Relaxed structures from a DFT study of interstitial Co in As2Te3 (C2/m)

They can include metastable forms and reference structures, such as a clean host or a free molecule. Learned potentials proposed many of the starting structures, and made any amorphous part.

A periodic cell (As20CoTe30, net moment 1 μB), relaxed in HSE06:
51
Lattice="-0.8559 0 9.9521 7.3066 -10.0542 0.0239 7.3066 10.0542 0.0239" pbc="T T T"
Te 5.415 1.989 0.341
Te 5.306 6.036 0.337
Te 5.412 -6.026 0.386
Te 5.418 -2.019 0.387
Te 12.719 0.023 0.371
As 10.076 -4.024 1.057
As 2.888 -2.038 1.363
As 10.186 4.045 1.38
As 2.949 1.98 1.536
As 10.252 0.022 1.563
Te 7.453 3.998 2.619
Te 7.461 8.073 2.618
Te 7.571 -8 2.718
Te 7.563 -0.041 2.716
Te 7.123 -4.017 2.89
Co 9.593 -4.026 3.449
Te 3.656 -0.015 3.354
Te 10.951 2.023 3.378
Te 3.542 -4.024 3.464
Te 11.084 -1.884 3.503
Te 3.788 3.893 3.487
As 1.159 -0.01 4.121
As 8.454 2.021 4.145
As 8.351 6.033 4.124
As 8.534 -6.01 4.321
As 8.517 -2.046 4.314
As 5.239 6.032 5.729
As 5.401 -6.044 5.823
As 5.397 -2.002 5.824
As 12.566 0.016 5.809
As 5.256 1.999 5.783
Te 10.036 -4.016 6.409
Te 2.911 -2.008 6.575
Te 10.222 4.02 6.597
Te 10.104 0.053 6.697
Te 2.797 1.953 6.676
Te 6.231 4.034 7.226
Te 6.229 8.032 7.227
Te 6.314 -8.07 7.313
Te 6.378 -4.024 7.294
Te 6.315 0.025 7.309
As 3.55 -0.065 8.53
As 3.699 -4.023 8.619
As 10.921 -1.852 8.601
As 10.85 2.069 8.553
As 3.615 3.864 8.573
Te 8.381 -6.108 9.602
Te 8.379 -1.94 9.604
Te 1.089 -0.049 9.605
Te 8.387 2.062 9.623
Te 8.457 6.034 9.607

A periodic cell (As20CoTe30, charge -1), relaxed in HSE06:
51
Lattice="-0.8559 0 9.9521 7.3066 -10.0542 0.0239 7.3066 10.0542 0.0239" pbc="T T T"
Te 5.386 -2.043 0.323
Te 5.391 2.031 0.322
Te 5.475 -6.011 0.359
Te 12.686 -0.004 0.352
Te 5.482 6.006 0.358
As 10.093 -0.007 0.972
As 2.874 -2.038 1.36
As 2.881 2.022 1.362
As 10.336 -3.975 1.535
As 10.331 3.954 1.539
Te 6.993 -0.007 2.586
Te 7.495 -7.968 2.682
Te 7.571 -3.917 2.696
Te 7.57 3.906 2.705
Te 7.492 7.96 2.689
Co 9.433 -0.009 3.106
Te 3.685 -4.068 3.351
Te 3.564 -0.006 3.449
Te 3.688 4.058 3.353
Te 10.997 -1.969 3.535
Te 10.99 1.958 3.531
As 1.075 -0.005 4.118
As 8.507 -5.939 4.156
As 8.39 -1.749 4.199
As 8.385 1.73 4.201
As 8.507 5.927 4.165
As 5.228 -6.023 5.698
As 12.564 -0.006 5.723
As 5.233 6.013 5.7
As 5.307 -1.994 5.779
As 5.31 1.982 5.779
Te 10.105 -4.016 6.642
Te 2.838 -2.033 6.58
Te 2.842 2.027 6.581
Te 10.099 4.007 6.641
Te 10.162 -0.002 6.684
Te 6.27 -8.013 7.142
Te 6.273 8.006 7.141
Te 6.278 -4.041 7.191
Te 6.284 4.027 7.19
Te 6.291 -0.006 7.287
As 3.544 -4.029 8.52
As 10.992 -2.064 8.534
As 10.989 2.049 8.535
As 3.552 4.014 8.519
As 3.629 -0.01 8.618
Te 8.443 -2.119 9.516
Te 8.44 2.104 9.517
Te 1.105 -0.005 9.636
Te 8.421 -6.032 9.662
Te 8.413 6.019 9.661

A periodic cell (As20CoTe30, charge -1), relaxed in HSE06:
51
Lattice="-0.8559 0 9.9521 7.3066 -10.0542 0.0239 7.3066 10.0542 0.0239" pbc="T T T"
Te 5.426 -6.034 0.318
Te 12.642 -0.006 0.326
Te 5.428 6.024 0.314
Te 5.371 -2.012 0.382
Te 5.373 2.002 0.38
As 10.078 -0.006 0.944
As 2.818 -2.02 1.348
As 2.823 2.007 1.35
As 10.295 -4.003 1.516
As 10.294 3.992 1.519
Te 7.423 -7.987 2.614
Te 7.419 7.975 2.616
Te 7.531 -3.929 2.659
Te 7.528 3.916 2.659
Te 7.055 -0.008 2.805
Te 3.618 -4.032 3.326
Co 9.54 -0.007 3.293
Te 3.621 4.02 3.322
Te 3.482 -0.006 3.438
Te 11.054 -2.113 3.481
Te 11.052 2.1 3.479
As 8.428 -5.976 4.092
As 0.989 -0.004 4.058
As 8.424 5.964 4.092
As 8.477 -1.964 4.229
As 8.473 1.95 4.226
As 5.303 -5.967 5.764
As 5.398 -1.986 5.84
As 12.668 -0.006 5.775
As 5.396 1.973 5.841
As 5.302 5.955 5.765
Te 10.169 -0.003 6.447
Te 2.908 -2.026 6.559
Te 2.906 2.015 6.559
Te 10.143 -4.082 6.656
Te 10.144 4.069 6.656
Te 6.304 -8.003 7.183
Te 6.304 7.994 7.184
Te 6.318 -4.028 7.288
Te 6.362 -0.006 7.343
Te 6.316 4.017 7.288
As 3.524 -3.975 8.525
As 10.968 -2.132 8.512
As 10.969 2.121 8.514
As 3.523 3.96 8.525
As 3.656 -0.007 8.66
Te 8.408 -2.106 9.503
Te 8.407 2.093 9.505
Te 8.37 -6.053 9.607
Te 1.095 -0.007 9.587
Te 8.369 6.039 9.604

A periodic cell (As20CoTe30, charge +1, net moment 2 μB), relaxed in HSE06:
51
Lattice="-0.8559 0 9.9521 7.3066 -10.0542 0.0239 7.3066 10.0542 0.0239" pbc="T T T"
Te 5.405 1.974 0.342
Te 5.379 6.035 0.259
Te 5.384 -6.006 0.439
Te 5.386 -2.039 0.437
Te 12.711 0.037 0.372
As 10.163 -4.02 0.996
As 2.871 -2.068 1.398
As 2.93 1.889 1.436
As 10.174 4.073 1.421
As 10.234 0.123 1.462
Te 7.385 4.02 2.643
Te 7.391 8.047 2.644
Te 7.511 -8.056 2.696
Te 7.51 0.003 2.694
Te 7.259 -4.034 2.891
Co 9.695 -4.015 3.387
Te 3.607 -0.039 3.369
Te 10.902 2.046 3.396
Te 3.501 -4.026 3.47
Te 11.079 -1.81 3.515
Te 3.767 3.829 3.494
As 1.107 -0.041 4.127
As 8.401 2.047 4.149
As 8.302 6.032 4.157
As 8.542 -6.155 4.29
As 8.555 -1.895 4.293
As 5.241 6.035 5.739
As 5.403 -6.024 5.849
As 5.401 -2.023 5.844
As 12.589 0.033 5.812
As 5.274 1.981 5.781
Te 10.068 -4.018 6.495
Te 2.917 -2.026 6.592
Te 10.226 4.037 6.616
Te 10.131 0.076 6.707
Te 2.817 1.935 6.681
Te 6.234 4.019 7.229
Te 6.238 8.046 7.231
Te 6.317 -8.047 7.341
Te 6.368 -4.023 7.34
Te 6.314 0.003 7.333
As 10.93 -1.87 8.537
As 3.598 -0.075 8.55
As 3.621 3.883 8.509
As 3.669 -4.023 8.62
As 10.901 2.081 8.577
Te 8.399 -6.091 9.578
Te 8.398 -1.952 9.578
Te 1.103 -0.054 9.603
Te 8.402 2.063 9.622
Te 8.436 6.031 9.608

A periodic cell (As20CoTe30, charge -1, net moment 2 μB), relaxed in HSE06:
51
Lattice="-0.8559 0 9.9521 7.3066 -10.0542 0.0239 7.3066 10.0542 0.0239" pbc="T T T"
Te 5.537 -5.923 0.184
Te 12.686 -0.087 0.311
Te 5.449 -1.87 0.493
Te 5.29 2.085 0.47
Te 5.197 6.029 0.526
As 10.359 4.244 1.228
As 2.697 1.957 1.299
As 2.909 -1.973 1.405
As 10.188 -0.149 1.362
As 9.871 -4.18 1.746
Te 7.223 -8.091 2.277
Te 7.37 7.909 2.57
Te 7.634 4.025 2.745
Te 7.585 0.265 2.826
Te 7.298 -3.804 2.999
Te 3.665 -3.845 3.339
Te 10.855 -2.035 3.417
Te 3.355 0.07 3.403
Te 11.227 2.059 3.448
Te 3.351 3.923 3.434
As 0.822 0.148 3.924
As 8.478 6.101 4.139
As 8.381 -1.801 4.289
As 8.698 2.153 4.302
As 8.434 -7.091 4.431
Co 7.116 -5.232 5.197
As 5.072 -6.527 5.362
As 12.443 -0.204 5.743
As 5.249 5.965 5.843
As 5.558 -1.714 5.851
As 5.417 2.15 5.961
Te 3.041 -1.856 6.529
Te 10.05 -4.063 6.638
Te 10.19 4.144 6.625
Te 10.021 0.015 6.652
Te 2.943 2.052 6.699
Te 6.248 -8.231 7.03
Te 6.459 -3.76 7.216
Te 6.186 7.965 7.292
Te 6.322 4.152 7.447
Te 6.432 0.203 7.459
As 3.81 -3.926 8.292
As 10.947 1.921 8.603
As 10.748 -2.204 8.659
As 3.691 0.034 8.683
As 3.515 4.041 8.724
Te 1.104 0.008 9.439
Te 8.562 6.105 9.504
Te 8.272 -6.024 9.611
Te 8.279 -1.946 9.705
Te 8.489 2.108 9.654

A periodic cell (As20CoTe30, charge +2, net moment 3 μB), relaxed in HSE06:
51
Lattice="-0.8559 0 9.9521 7.3066 -10.0542 0.0239 7.3066 10.0542 0.0239" pbc="T T T"
Te 5.421 -6.021 0.347
Te 5.429 -2.018 0.344
Te 12.62 0.049 0.346
Te 5.321 1.955 0.31
Te 5.346 6.038 0.353
As 10.086 -4.036 1.172
As 2.965 -2.09 1.36
As 10.077 0.19 1.419
As 2.781 1.822 1.388
As 10.26 4.093 1.39
Te 7.518 7.937 2.744
Te 7.519 -8.013 2.818
Te 7.516 -0.03 2.837
Te 7.518 4.123 2.753
Te 7.557 -4.022 2.885
Co 5.315 6.049 3.193
Te 3.766 -4.021 3.325
Te 11.058 -1.847 3.431
Te 3.568 -0.027 3.398
Te 10.877 2.044 3.42
Te 3.753 3.873 3.392
As 1.099 -0.014 4.215
As 8.409 2.022 4.245
As 8.638 6.032 4.265
As 8.633 -5.953 4.352
As 8.644 -2.113 4.376
As 12.469 0.016 5.711
As 5.172 1.986 5.677
As 5.03 6.035 5.745
As 5.352 -6.032 5.773
As 5.349 -2.019 5.774
Te 9.836 -4.016 6.5
Te 2.872 -2.033 6.553
Te 10.181 4.045 6.584
Te 10.035 0.045 6.68
Te 2.738 1.967 6.653
Te 6.163 4.026 7.091
Te 6.166 8.032 7.095
Te 6.233 0.028 7.244
Te 6.23 -8.07 7.25
Te 6.317 -4.025 7.274
As 3.606 -4.028 8.503
As 10.823 -1.823 8.604
As 3.607 -0.067 8.554
As 10.907 2.061 8.582
As 3.515 3.814 8.564
Te 8.335 -6.087 9.629
Te 8.338 -1.964 9.642
Te 1.077 -0.088 9.593
Te 8.373 2.101 9.618
Te 8.436 6.033 9.605

A periodic cell (As20CoTe30, charge +3), relaxed in DD-RSH-CAM:
51
Lattice="-0.8559 0 9.9521 7.3066 -10.0542 0.0239 7.3066 10.0542 0.0239" pbc="T T T"
Te 5.421 -5.932 0.318
Te 12.647 0.012 0.341
Te 5.318 -1.952 0.4
Te 5.377 1.913 0.43
Te 5.488 5.917 0.443
As 10.083 0.009 1.02
As 10.25 -4.333 1.431
As 2.786 1.955 1.361
As 2.815 -1.958 1.454
As 10.188 4.137 1.45
Te 7.413 -7.993 2.736
Te 7.383 8.042 2.73
Te 7.591 3.995 2.839
Te 7.488 -3.995 2.94
Te 7.563 0.031 3.003
Te 3.609 -3.949 3.396
Te 3.497 0.036 3.434
Te 3.623 3.986 3.355
Te 11.183 1.981 3.467
Te 11.209 -2.023 3.62
As 1.003 0.014 4.202
As 8.442 -6.048 4.329
As 8.43 6.07 4.266
As 8.604 -1.998 4.35
As 8.671 2.023 4.447
As 4.928 -6.364 5.305
As 4.859 6.309 5.452
As 5.044 -1.916 5.585
As 12.309 -0.095 5.682
As 5.662 2.07 5.774
Te 3.101 2.052 6.47
Te 2.635 -1.983 6.647
Te 9.961 4.035 6.626
Te 9.835 -4.005 6.718
Te 9.845 0.087 6.667
Co 8.281 -1.947 6.789
Te 6.084 -8.047 7.008
Te 6.316 -3.753 6.969
Te 6.13 7.998 7.077
Te 6.263 -0.155 7.215
Te 6.357 4.057 7.324
As 3.49 -0.064 8.542
As 3.662 -3.87 8.574
As 10.922 2.246 8.553
As 3.838 3.788 8.577
As 11.109 -2.171 8.815
Te 8.386 -2.09 9.43
Te 8.438 -6.104 9.608
Te 1.016 0.014 9.563
Te 8.348 2.103 9.627
Te 8.44 6.052 9.624

A periodic cell (As20CoTe30, charge +3, net moment 2 μB), relaxed in DD-RSH-CAM:
51
Lattice="-0.8559 0 9.9521 7.3066 -10.0542 0.0239 7.3066 10.0542 0.0239" pbc="T T T"
Te 5.406 -5.913 0.306
Te 12.679 0.032 0.298
Te 5.323 -1.953 0.383
Te 5.355 1.889 0.422
Te 5.477 5.953 0.39
As 10.103 0.073 1.122
As 2.815 -1.951 1.433
As 2.767 1.955 1.356
As 10.167 4.138 1.435
As 10.246 -4.299 1.461
Te 7.418 -7.995 2.736
Te 7.402 8.032 2.731
Te 7.567 -4.025 2.827
Te 7.578 3.979 2.823
Te 7.634 0.019 2.939
Te 3.619 -3.956 3.387
Te 3.497 0.046 3.436
Te 3.664 3.928 3.356
Te 11.267 -2.051 3.529
Te 11.189 2.034 3.457
As 8.699 -2.034 4.215
As 1.006 0.008 4.205
As 8.492 -6.063 4.295
As 8.442 6.054 4.259
As 8.695 2.027 4.411
As 4.944 -6.258 5.362
As 4.993 6.262 5.457
As 5.056 -1.943 5.666
As 12.367 -0.039 5.659
As 5.55 2.056 5.798
Te 3.013 2.022 6.505
Te 2.617 -1.972 6.637
Te 9.922 0.139 6.626
Te 9.954 4.074 6.64
Te 10.01 -4.171 6.677
Co 8.268 -2.043 6.828
Te 6.105 -8.001 7.01
Te 6.135 -3.914 7.052
Te 6.118 8.046 7.11
Te 6.185 -0.07 7.291
Te 6.312 4.077 7.277
As 3.452 -0.029 8.55
As 10.936 2.205 8.536
As 3.597 -3.918 8.575
As 3.808 3.848 8.589
As 11.051 -2.122 8.75
Te 8.418 -6.063 9.613
Te 0.959 0.003 9.585
Te 8.359 2.096 9.608
Te 8.359 -2.085 9.704
Te 8.349 6.057 9.669
